{"formula": "barium titanium oxide Ba3Ti2O7", "sg": "Imm2", "case": "-1% biaxial strain in the (010) plane", "xc": "r2SCAN", "mean atomic volume [Å^3/atom]": 14.2}
{"formula": "manganese molybdenum nitride Mn2MoN", "sg": "R3m", "xc": "PET-OMat-S (machine-learned potential)", "mean atomic volume [Å^3/atom]": 10.7}
{"formula": "gallium selenide GaSe2", "sg": "P1", "case": "+1.6% uniaxial strain along [100]", "xc": "PBEsol", "mean atomic volume [Å^3/atom]": 24.2}
{"formula": "cadmium zinc oxide CdZnO2", "sg": "P3m1", "xc": "SevenNet-0 (machine-learned potential)", "mean atomic volume [Å^3/atom]": 14.6}
{"formula": "barium thallium oxide Ba3Tl2O6", "sg": "I4/mmm", "xc": "r2SCAN", "mean atomic volume [Å^3/atom]": 18.5}
{"formula": "Mg2PN3", "sg": "Cmc21", "case": "+0.75% uniaxial strain along [001]", "xc": "MACE-MPA-0 (machine-learned potential)", "mean atomic volume [Å^3/atom]": 11.1, "measured": "unstrained Mg2PN3 (Cmc21): volume 10.87 Å³/atom (diffraction)"}
{"formula": "PbZnSTe", "sg": "R3m", "case": "at 0.5 GPa", "xc": "PBEsol", "mean atomic volume [Å^3/atom]": 23.8}
{"formula": "Be4Zn2Se5Te", "sg": "P3m1", "xc": "r2SCAN", "mean atomic volume [Å^3/atom]": 20.0}
{"formula": "GeSe2", "sg": "I-42d", "case": "-0.5% biaxial strain in the (110) plane", "xc": "r2SCAN", "mean atomic volume [Å^3/atom]": 28.1}
{"formula": "lead zirconium tin oxide Pb2ZrSnO6", "sg": "Pmm2", "case": "+2% biaxial strain in the (001) plane", "xc": "PBEsol", "mean atomic volume [Å^3/atom]": 14.4}
{"formula": "silver zinc gallium sulfide AgZn2GaS4", "sg": "Ama2", "xc": "HSE06", "mean atomic volume [Å^3/atom]": 20.9}
{"formula": "Ba3MgTa2O9", "sg": "P-3m1", "case": "at 9 GPa", "xc": "r2SCAN", "mean atomic volume [Å^3/atom]": 13.0, "measured": "Ba3MgTa2O9 (P-3m1) at ambient pressure: volume 13.65 Å³/atom (diffraction)"}
{"formula": "lead tin magnesium sulfide Pb2Sn2MgS5", "sg": "R3m", "case": "at 8 GPa", "xc": "PBEsol", "mean atomic volume [Å^3/atom]": 21.0}
{"formula": "Pt-Ni compound Pt7Ni", "sg": "Fm-3m", "case": "-3% uniaxial strain along [111]", "xc": "PBEsol", "mean atomic volume [Å^3/atom]": 14.4}
{"formula": "HfAuF6", "sg": "Fm-3m", "xc": "r2SCAN", "remark": "doubtful", "mean atomic volume [Å^3/atom]": 19.0}
{"formula": "Sb3S4", "sg": "P63/m", "xc": "PET-OMAD-S (machine-learned potential)", "mean atomic volume [Å^3/atom]": 23.7}
{"formula": "C4Te6", "sg": "P21/c", "case": "at 4 GPa", "xc": "r²SCAN+D3(BJ)", "mean atomic volume [Å^3/atom]": 22.8}
{"formula": "C3H3BrN2O3", "sg": "P21/m", "xc": "r²SCAN+D3(BJ)", "mean atomic volume [Å^3/atom]": 11.7}
{"formula": "SiO2", "sg": "P212121", "case": "+1% biaxial strain in the (010) plane", "xc": "BKS (force field)", "mean atomic volume [Å^3/atom]": 13.4, "measured": "unstrained SiO2 (P3221): volume 12.55 Å³/atom (diffraction)"}
{"formula": "YAuTe2", "sg": "P-3m1", "xc": "r2SCAN", "mean atomic volume [Å^3/atom]": 28.3}
{"formula": "Co-Au compound CoAu5", "sg": "P4/mmm", "xc": "MACE-MPA-0 (machine-learned potential)", "mean atomic volume [Å^3/atom]": 17.0}
{"formula": "titanium niobium cobalt germanide Ti2NbCo4Ge4", "sg": "Immm", "xc": "PBEsol", "mean atomic volume [Å^3/atom]": 13.3}
{"formula": "GeO2", "sg": "I4/m", "xc": "rigid-ion Morse (force field)", "mean atomic volume [Å^3/atom]": 11.6, "measured": "GeO2 (P42/mnm): volume 9.23 Å³/atom (diffraction)"}
{"formula": "Ca-Zn-Pb compound Ca4ZnPb2", "sg": "R-3m", "xc": "HSE06", "mean atomic volume [Å^3/atom]": 31.9}